{"formula": "PdNi2B", "sg": "Cmcm", "xc": "DFT (r2SCAN)", "volume per atom [Å^3/atom]": 10}
{"formula": "HfSnO4", "sg": "Pmn2_1", "case": "ε_[001] = +2%, uniaxial", "xc": "DFT (LDA)", "volume per atom [Å^3/atom]": 12}
{"formula": "YZnAl", "sg": "P63/mmc", "case": "-2.4% biaxial strain in the (0001) plane", "xc": "DFT-PBEsol", "volume per atom [Å^3/atom]": 20}
{"formula": "CeSi2", "sg": "I4_1/amd", "xc": "DFT-PBEsol", "volume per atom [Å^3/atom]": 19}
{"formula": "Y6Rh2Al5SnGe4", "sg": "Amm2", "xc": "r2SCAN+D3(BJ)", "volume per atom [Å^3/atom]": 20}
{"formula": "Sn3ZnS4", "sg": "Pm-3m", "xc": "DFT (r2SCAN)", "volume per atom [Å^3/atom]": 22}
{"formula": "CoRhCl6", "sg": "R-3", "case": "under an applied pressure of 3 GPa", "xc": "DFT-PBEsol", "remark": "doubtful", "volume per atom [Å^3/atom]": 17}
{"formula": "LaSrO2Br", "sg": "I4mm", "xc": "SevenNet-l3i5+D3(BJ) (machine-learned potential)", "volume per atom [Å^3/atom]": 22}
{"formula": "Ta2Se5", "sg": "Pmmn", "case": "-3% biaxial strain in the (001) plane", "xc": "HSE06+D3", "volume per atom [Å^3/atom]": 32}
{"formula": "BaSr2Ti3O9", "sg": "P4/mmm", "xc": "DFT (r2SCAN)", "volume per atom [Å^3/atom]": 12}
{"formula": "ilmenite-type LiNbO3", "sg": "R-3", "expt.": "volume = 11.26 Å³/atom (diffraction)", "xc": "DFT-PBEsol", "volume per atom [Å^3/atom]": 11}
{"formula": "Ta2ZrTiSi4", "sg": "Pm", "xc": "DFT-PBEsol", "volume per atom [Å^3/atom]": 15}
{"formula": "Ta2Pb", "sg": "I4/mmm", "xc": "hybrid DFT (HSE06)", "volume per atom [Å^3/atom]": 20}
{"formula": "In2B2As3Sb", "sg": "Fmm2", "xc": "DFT-PBEsol", "volume per atom [Å^3/atom]": 21}
{"formula": "C5H5FBrN", "sg": "P2_1/m", "case": "under an applied pressure of 1.5 GPa", "xc": "r2SCAN+D4", "volume per atom [Å^3/atom]": 11}
{"formula": "UNiSb2", "sg": "P4/nmm", "xc": "DFT (LDA)", "remark": "not the ground state", "volume per atom [Å^3/atom]": 20}